With r2SCAN+D4, we obtain for H2IBrO2 (space group P1) a static k value of 5.
Calculations on V₂Mo₂O₁₁ (space group P1̄) with r2SCAN+rVV10 yield a ρ_calc of 3.94 g/cm³, an energy above the lowest-energy combination of other phases of 27 meV atom⁻¹ and a cohesive energy of the solid of 5.80 eV per atom.
With hybrid DFT (HSE06), we obtain for Ra₂AcNbO₆ (space group C2/m) a computed minimum direct band gap of 4.58 eV.
With DFT (r2SCAN), we obtain for Na2ZrF6 (space group P-62m) a cell volume per atom of 11 Å^3/atom. When Na2ZrF6 (P21/c) is measured, the volume is 13.34 Å³/atom (diffraction).
Calculations on Cr2PtAu (space group Cmmm) with DFT-PBE yield a cell volume per atom of 15 Å^3/atom.
With r2SCAN0, we obtain for KBPO₄F (space group Cc) a heat of formation of -2.7 eV per atom.
Calculations on Tm(OH)₃ (space group Pna2₁) with optB86b-vdW (remark: 4f moments left out) yield a total magnetic moment per atom of 0.0 μB/atom.
Calculations on SrPdSn (space group Pnma) with DFT-PBE yield a ρ_calc of 6.84 g/cm³, an energy above the lowest-energy combination of other phases of -78 meV atom⁻¹, a cohesive energy of the solid of 3.58 eV per atom and a DOS at EF of 0.43 per eV per atom.
With r2SCAN+rVV10, we obtain for FeTlAs (space group Cmme) a cell volume per atom of 22 Å^3/atom.
With r2SCAN+rVV10, we obtain for GeAs (space group C2) a ρ_calc of 5.31 g/cm³, an energy above the lowest-energy combination of other phases of 116 meV atom⁻¹, a cohesive energy of the solid of 3.50 eV per atom and a DOS at EF of 0.29 per eV per atom. Experimentally, GeAs (tetragonal high-pressure phase (distorted NaCl), quenched, I4mm) has a density of 6.1 g/cm³ (X-ray density).
Calculations on Cs₂O (space group R3̄m) with vdW-DF3-opt2 yield a heat of formation of -1.2 eV per atom. Measurements on Cs2O (hexagonal, R-3m) find a formation enthalpy of -346 kJ/mol (298 K).
With hybrid DFT (HSE06), we obtain for NaMgPO4·H2O (space group Pmn21) a computed bandgap of 6.6 eV.
Calculations on K2AuSb (space group Cmcm) with r2SCAN+rVV10 yield a total magnetic moment per atom of 0.0 μB/atom.
Calculations on Na₂CdO₂ (space group Cc) with DFT (r2SCAN) yield a cell volume per atom of 15 Å^3/atom.
With DFT-PBE, we obtain for HfMo₄Si₃ (space group I4/mcm) a total magnetic moment per atom of 0.0 μB/atom.
Calculations on BeP₂O₄F₄ (space group I2₁3) with r2SCAN+rVV10 yield a heat of formation of -2.8 eV per atom.